Calculated properties

[MACE-MPA-0 (machine-learned potential)] BiNbSe6Sr2 (P4/mmm) (remark: without LO-TO splitting): maximum zone-center phonon frequency (no LO-TO splitting) = 214 cm⁻¹
[LDA] Cd2SSe (P3m1): computed band-gap energy = 0.40 eV
[r2SCAN] Au2Zn (Fd-3m): cell volume per atom = 18.9 Å3/atom
[PBE] Ba4O15PbTi5 (P4/mmm), uniaxial strain ε = -1.5% along [110]: computed band-gap energy = 1.75 eV
[PBE] gamma-CuBr (F-43m): mh* (harmonic average over directions) = 0.418 mₑ; vs experiment: hole mass = 1.4 m_e (from emission band temperature shift, exciton-electron collision emission)
[PET-MAD-S 1.6 (machine-learned potential)] BrPb2Sb (P4/mmm) (remark: without LO-TO splitting): maximum zone-center phonon frequency (no LO-TO splitting) = 98 cm⁻¹
[PBE] AsCu2Mn (I4_1/amd): enthalpy of formation = -0.06 eV/atom
[PET-OMat-S (machine-learned potential)] Ba2SnVO6 (P4/mmm): cell volume per atom = 13.8 Å3/atom
[PET-OMat-S (machine-learned potential)] ordered In0.5Al0.5N (Pmc2_1) (remark: without LO-TO splitting): maximum zone-center phonon frequency (no LO-TO splitting) = 693 cm⁻¹
[r2SCAN] ordered Ga0.125Al0.875P (Pm): enthalpy of formation = -0.71 eV/atom
[MACE-MPA-0 (machine-learned potential)] ordered Sn0.5Si0.5O2 (Cmmm): lowest zone-centre optic mode frequency (negative when imaginary) = 145.4 cm⁻¹
[LDA] Ba2O6SnTa (P4/mmm), lattice parameters set to Pb2TaSnO6 values: density of electronic states g(E) within roughly 0.2 eV on either side of the Fermi level = 0.370 states/eV per atom
[rev-vdW-DF2] Cl6MnSn (R3), +3% (0001) biaxial strain: unit-cell parameter a = 6.512 Å, lattice constant c = 17.30 Å, ρ_calc = 3.030 g/cm³, average nearest-neighbor distance ⟨dNN⟩ = 2.493 Å, distance from chlorine to the closest atom in its first coordination shell = 2.485 Å, longest Cl bond length in the first coordination shell = 2.549 Å
[PBEsol] cubic Heusler Mn3Ge (Fm-3m) (remark: doubtful): density of electronic states g(E) within roughly 0.2 eV on either side of the Fermi level = 0.736 states/eV per atom, average Fermi velocity = 1.884 10⁵ m/s, spin polarization near the Fermi level = 86.63 %, largest single-site spin moment (m_max) = 2.570 μB, relative energy vs. the P63/mmc polymorph = -74.48 meV/atom; vs experiment: Mn3Ge (D0_19, P63/mmc): ordered moment = 2.4 μB (for Mn, 77 K, composition Mn3.4Ge)
[r2SCAN] BaHf2O6Sr (Fm-3m), -1.2% (001) biaxial strain (remark: doubtful): energy relative to the unstrained structure = 5.540 meV/atom
[HSE06] WMoS3Se, sheet (remark: doubtful): ionization potential = 6.25 eV
[revPBE] galena (lead monosulfide) (Fm-3m), uniaxial strain ε = +2.4% along [001]: computed lowest direct band-gap energy E_dir = 0.727 eV; vs experiment: unstrained PbS (rocksalt, Fm-3m): smallest direct gap = 0.41 eV (300 K)
[r2SCAN+rVV10] Co3Fe5 (Im-3m): net magnetic moment μ = 2.36 Bohr magnetons per atom
[PBE+D3(BJ)] Mo3NbSe4Te4 (P3m1): ρ_calc = 7.574 g/cm³, average nearest-neighbor distance ⟨dNN⟩ = 2.622 Å, unit-cell parameter a = 3.413 Å, lattice constant c = 26.23 Å, ⟨d⟩ from the Nb site to its 6 NNs = 2.670 Å
[PBE0] HgMg2S4Zn (Cm): computed lowest direct band-gap energy E_dir = 3.044 eV
[r2SCAN] Al5Mo (P6_322), uniaxial strain ε = +2% along [0001]: mean ε_trans = -0.354 %
[PBEsol] ordered Ge0.25Si0.75O2 (P2/m), +2% (001) biaxial strain: unit-cell parameter a = 4.332 Å, length of lattice vector b = 2.789 Å, lattice constant c = 8.362 Å, ρ_calc = 4.682 g/cm³, average nearest-neighbor distance ⟨dNN⟩ = 1.810 Å, distance from germanium to the closest atom in its first coordination shell = 1.860 Å
[PBEsol] BaSrTi2O6 (BST 50/50) (I4mm): conduction-band effective mass = 0.58 mₑ
[PW91] trigonal barium silicide (P-3m1), -4.5% (0001) biaxial strain: cell volume per atom = 24.6 Å3/atom; vs experiment: unstrained BaSi2 (P-3m1): volume = 25.20 Å³/atom (diffraction)